{"formula": "triclinic Li4 O4 Sn1", "sg": "P-1", "xc": "RPBE", "theoretical band gap [eV]": 1.60}
{"formula": "MgZn3O4", "sg": "P3m1", "case": "(11-20) surface, 4.9 Å film", "experiment": "Mg0.25Zn0.75O (alloy, wurtzite, P63mc): band gap = 3.8 eV (film, 300 K, optical absorption)", "xc": "HSE06@PBE", "theoretical band gap [eV]": 3.65}
{"formula": "monoclinic Ge1 O4 Zr1", "sg": "C2/m", "xc": "PBEsol", "theoretical band gap [eV]": 3.65}
{"formula": "hexagonal C1 Si1", "sg": "P-6m2", "case": "(11-20) surface plane, 7.7 Å slab", "experiment": "bulk C1 Si1 (hexagonal, P63mc): band gap = 2.86 eV (single crystal)", "xc": "PBEsol", "theoretical band gap [eV]": 0.86}
{"formula": "Mg2 Zn1", "case": "(001)-oriented film, thickness ≈ 14 Å, Cd substituted for the outermost Mg", "xc": "PBEsol", "theoretical band gap [eV]": 0.00}
{"formula": "monoclinic Ge1 Si1 Ti1", "sg": "C2/c", "case": "(001) surface plane, 10.9 Å slab", "xc": "PBE", "theoretical band gap [eV]": 0.00}
{"formula": "Sr2HfGeO6", "sg": "Fm-3m", "xc": "HSE06@PBE", "theoretical band gap [eV]": 6.49}
{"formula": "rhombohedral ordered NaLiTe0.5Se0.5", "sg": "R3m", "case": "(11-20) surface plane, 11.8 Å slab", "xc": "PBE", "theoretical band gap [eV]": 2.40}
{"formula": "In1 Sb1", "case": "(110)-oriented film, thickness ≈ 12 Å, P substituted for the outermost Sb", "xc": "HSE06@PBE", "theoretical band gap [eV]": 0.72}
{"formula": "cubic S2 Sn1", "sg": "Fd-3m", "case": "(001) surface plane, 5.2 Å slab", "experiment": "bulk S2 Sn1 (P-3m1): band gap = 2.17 eV", "xc": "HSE06@PBE", "theoretical band gap [eV]": 2.30}
{"formula": "orthorhombic B1 Cs1 Na2 O3", "sg": "Pmmn", "case": "(100) surface plane, 5.9 Å slab", "xc": "HSE06@PBE", "theoretical band gap [eV]": 3.18}
{"formula": "wurtzite BeO", "sg": "P63mc", "case": "(10-10) surface, 4.7 Å film", "experiment": "bulk BeO (P63mc): band gap = 10.6 eV", "xc": "PBEsol", "theoretical band gap [eV]": 5.48}
{"formula": "2H-TaS2", "case": "two-dimensional crystal, 4-layer slab", "xc": "LDA", "theoretical band gap [eV]": 0.00}
{"formula": "sellaite (MgF2)", "experiment": "band gap = 12.2 eV", "xc": "GW (G0W0 from PBEsol)", "theoretical band gap [eV]": 11.43}
{"formula": "monoclinic Bi1 Sb3 Se3 Te3", "sg": "Cm", "case": "two-dimensional crystal, number of layers: 1", "xc": "HSE06@PBE", "theoretical band gap [eV]": 1.26}
{"formula": "monoclinic Ga2 Ge1 O7 Si1", "sg": "Cm", "case": "(010) surface plane, 4.1 Å slab", "xc": "PBE+D3(BJ)", "theoretical band gap [eV]": 0.72}
{"formula": "Ga3As2Sb", "sg": "I-4m2", "xc": "HSEsol", "theoretical band gap [eV]": 0.77}
{"formula": "C14 Laves phase ZrRe2", "case": "(10-10) surface plane, 4.6 Å slab", "experiment": "bulk ZrRe2 (P63/mmc): band gap = 0 eV (a metal, no gap)", "xc": "r²SCAN", "theoretical band gap [eV]": 0.00}
{"formula": "cotunnite-type CaH2", "sg": "Pnma", "xc": "PBE0@PBE", "theoretical band gap [eV]": 4.84}
{"formula": "orthorhombic Co1 Cu1 Ni1", "sg": "Imm2", "case": "(100) surface plane, 4.9 Å slab", "xc": "PBEsol", "theoretical band gap [eV]": 0.00}
{"formula": "monoclinic ordered Hf0.5Ti0.5O2", "sg": "P2/c", "experiment": "Hf0.5Ti0.5O2 (orthorhombic, Pbcn): optical gap = 3.42 eV (film, annealed, indirect allowed transition, XPS Hf:Ti 0.38:0.62, optical absorption)", "xc": "HSEsol", "theoretical band gap [eV]": 4.37}
{"formula": "triclinic ordered In0.5Ga0.5PN2O", "sg": "P1", "xc": "HSE06@PBE", "theoretical band gap [eV]": 4.60}
{"formula": "tetragonal H4 K1 Na1 Pd1", "sg": "I-4m2", "xc": "GW (G0W0 from PBE)", "theoretical band gap [eV]": 4.04}
{"formula": "orthorhombic Nb2 O5", "sg": "Pbam", "experiment": "Nb2 O5 (orthorhombic, Pbam): band gap = 3.5 eV", "xc": "PBE0", "theoretical band gap [eV]": 4.75}